First-principles data

## TaZrBa₂S₆ (space group P2₁/c)
DFT-r2SCAN results
mean atomic volume: 24.0 Å³ per atom

## C₆H₁₂N₂O₄Pd (space group P1̄)
r2SCAN+rVV10 results
mean atomic volume: 8.3 Å³ per atom
measured: volume = 8.60 Å³/atom (123 K, diffraction)

## PdNi₂Y₆ (space group Immm)
DFT-r2SCAN results
mean atomic volume: 24.2 Å³ per atom

## TiTa2P (space group Cmcm)
DFT-r2SCAN results
mean atomic volume: 16.2 Å³ per atom

## CuGaSe2 (space group P3m1)
DFT-r2SCAN results
mean atomic volume: 22.1 Å³ per atom
measured: CuGaSe2 (I-42d): volume = 21.76 Å³/atom (293 K, diffraction)

## MnLaO₃ (space group P4/mbm)
r2SCAN+U results
mean atomic volume: 12.0 Å³ per atom
measured: MnLaO3 (Pnma): volume = 12.24 Å³/atom (298 K, diffraction)

## Sn₃Pd₅Sr₂ (space group Ibam)
DFT-r2SCAN results
mean atomic volume: 22.4 Å³ per atom

## Nb₅O₉ (space group P1̄)
DFT-r2SCAN results
mean atomic volume: 11.8 Å³ per atom

## ZrRb₂Br₈ (space group C2/m)
r2SCAN+rVV10 results
mean atomic volume: 39.3 Å³ per atom

## Sn₂PdCa₂ (space group C2/m)
DFT-r2SCAN results
mean atomic volume: 25.8 Å³ per atom

## Cs5FeO4 (space group P21/c)
r2SCAN+U+rVV10 results
mean atomic volume: 25.6 Å³ per atom

## HgRuS₂O₈ (space group P1̄)
DFT-r2SCAN results
mean atomic volume: 13.8 Å³ per atom

## PtZr (space group Pm3̄m)
DFT-r2SCAN results
mean atomic volume: 18.7 Å³ per atom
measured: volume = 18.13 Å³/atom (diffraction)

## Pt₃Mo₅ (space group Cmmm)
DFT-r2SCAN results
mean atomic volume: 15.3 Å³ per atom

## La2YIr (space group Pnma)
DFT-r2SCAN results
mean atomic volume: 30.4 Å³ per atom

## Zn₃HfSc (space group Cmcm)
DFT-r2SCAN results
mean atomic volume: 17.6 Å³ per atom

## CuPtNi (space group Imm2)
DFT-r2SCAN results
mean atomic volume: 12.7 Å³ per atom

## InRbCs₂P₂ (space group Ibam)
r2SCAN+rVV10 results
mean atomic volume: 35.2 Å³ per atom

## Zn₃Ag₂Cu₂ (space group C2/m)
DFT-r2SCAN results
mean atomic volume: 14.1 Å³ per atom

## GaTaTiC (space group P6₃mc)
DFT-r2SCAN results
mean atomic volume: 13.8 Å³ per atom

## Ti4MnN2 (space group Cmcm)
DFT-r2SCAN results
mean atomic volume: 12.0 Å³ per atom

## Ga₃Hf₅B (space group P6₃/mcm)
DFT-r2SCAN results
mean atomic volume: 17.7 Å³ per atom

## SnPd₆Mg (space group P4/mmm)
DFT-r2SCAN results
mean atomic volume: 15.6 Å³ per atom

## Ba7SbSe5 (space group Cmcm)
r2SCAN+rVV10 results
mean atomic volume: 38.5 Å³ per atom